Simulation summary

compound & symmetry & case & theory & remark & result & experiment \\
\hline
BN & F-43m & +1% uniaxial strain along [001] & PBEsol & - & atomic volume 6 Å³ per atom & unstrained BN (F-43m): volume = 5.91 Å³/atom (diffraction) \\
Mo$_{2}$Ru & P$\bar{3}$m1 & - & rev-vdW-DF2 & doubtful: it includes the strain energy of another functional's geometry & formation enthalpy 0.2 eV/atom & - \\